Simulation summary

SrSnN2 (P3m1) | DFT-r2SCAN | calculated E_gap: 0.00 eV
Li2FeO3 (Fdd2) | DFT-HSE06 | calculated E_gap: 1.87 eV
Tb2ThC2F2 (R-3m) | DFT-r2SCAN | volume per atom: 16.3 Å^3/atom
SiO2 (I-42d) | DFT-PBE | calculated E_gap: 5.71 eV; vs lab value: SiO2 (amorphous, fused silica): band gap = 8.9 eV
LiLuS2 (P-3m1) | r2SCAN+rVV10 | volume per atom: 19.4 Å^3/atom
Li3VS4 (P-43m) | DFT-PBE | volume per atom: 26.5 Å^3/atom
NiRhO3 (R-3) | DFT-r2SCAN | formation energy: -1.01 eV per atom
CuMo2O7 (C2/c) | DFT-r2SCAN (remark: the magnetic order is undecided) | largest local moment: 0.67 μB | net magnetization: 0.00 T | E(lowest non-FM order) − E(FM): 0.0 meV per magnetic atom
Th6PbSnC2 (Fm-3m) | DFT-r2SCAN | bulk modulus K: 93 GPa
LiTi2Al (Fm-3m) | DFT-PBE | formation energy: -0.05 eV per atom
KFeO2 (I-42d) | DFT-PBE | total magnetic moment per atom: 0.00 μB per atom
CeU2O7 (Cm) | r2SCAN+U | volume per atom: 12.5 Å^3/atom
Pb2GeS4 (P2_1/c) | r2SCAN+rVV10 | O2 mass uptake (step 1): 5.2 %
KLaSiS4 (P21/m) | DFT-PBE | total magnetic moment per atom: 0.00 μB per atom
MnVO4 (Imma) | r2SCAN+U | crystal density: 4.46 g cm⁻³ | formation energy ΔEcp relative to the most competing phases: 5 meV per atom
LiBO2 (I-42d) | PBE0 | calculated smallest direct band-gap energy Eg,dir: 10.05 eV | crystal density: 2.91 g cm⁻³ | formation energy ΔEcp relative to the most competing phases: -21 meV per atom; vs lab value: LiBO2 (P21/c): optical gap = 7.56 eV (vacuum-UV transmission cutoff); LiBO2 (phase not stated): density = 2.18 g/cm³ (298 K, monoclinic)